Computed values

Calculations on tetragonal C5HfNb4 in I4/m, tetragonal with r2SCAN yield a volume of 11.5 Å3/atom. Calculations on PNO5 in Cc with HSE06+D3 yield a volume of 13.8 Å3/atom. With r2SCAN+rVV10, we obtain for orthorhombic Hf2S5 in Cmcm, orthorhombic a volume of 23.5 Å3/atom. Calculations on ZrPd2 in I4/mmm with r2SCAN yield a volume of 17.2 Å3/atom. Calculations on monoclinic Cu12Si11V12 in C2/c, monoclinic (no spin) with r2SCAN yield a volume of 12.4 Å3/atom. With r2SCAN, we obtain for tetragonal As4CdGeIn2 in I-42m, tetragonal a volume of 26.9 Å3/atom. With r2SCAN, we obtain for ZrMo2O6 in P-31m a volume of 11.6 Å3/atom. With r2SCAN, we obtain for tetragonal AlNbO6Pt in P-421m, tetragonal a volume of 10.5 Å3/atom. With r2SCAN, we obtain for Y2CoTi2N5 in C2/m a volume of 11.5 Å3/atom. Calculations on trigonal N3NbSnSr in P-3m1, trigonal with r2SCAN yield a volume of 16.6 Å3/atom. With r2SCAN, we obtain for monoclinic O6SeSr2Zn in P21, monoclinic a volume of 15.2 Å3/atom. With r2SCAN, we obtain for cubic Mn4SbTi3 in Im-3m, cubic a volume of 15.1 Å3/atom. With r2SCAN+rVV10, we obtain for trigonal Mo4Se14TiZr2 in P312, trigonal a volume of 23.5 Å3/atom. Calculations on tetragonal Ag43Sc29Ta8 in I-42m, tetragonal with r2SCAN yield a volume of 19.1 Å3/atom. Calculations on monoclinic NiO4Sr3 in C2/m, monoclinic with r2SCAN+U yield a volume of 14.9 Å3/atom. Calculations on TlGeSe3 in Cc with r2SCAN+rVV10 yield a volume of 28.6 Å3/atom. Calculations on trigonal Cd7GeTe8 in P3m1, trigonal with HSE06+D3 yield a volume of 34.0 Å3/atom. With r2SCAN, we obtain for L10 CoNi in P4/mmm a volume of 10.6 Å3/atom. Calculations on orthorhombic Ba2MoO4 in Pnma, orthorhombic with r2SCAN yield a volume of 18.2 Å3/atom. With HSEsol, we obtain for luzonite AsCu3S4 a volume of 17.7 Å3/atom. When AsCu3S4 (Pmn21) is measured, the volume is 18.27 Å³/atom (diffraction). With r2SCAN+rVV10, we obtain for trigonal AlAs2Ti in P3m1, trigonal a volume of 20.4 Å3/atom. With r2SCAN, we obtain for monoclinic Ca3InP4Ru in C2/m, monoclinic a volume of 22.1 Å3/atom. Calculations on monoclinic CO4Ta in P21/c, monoclinic with r2SCAN yield a volume of 13.0 Å3/atom. Calculations on Cu4Bi2O in Cmcm with r2SCAN+rVV10 yield a volume of 16.3 Å3/atom.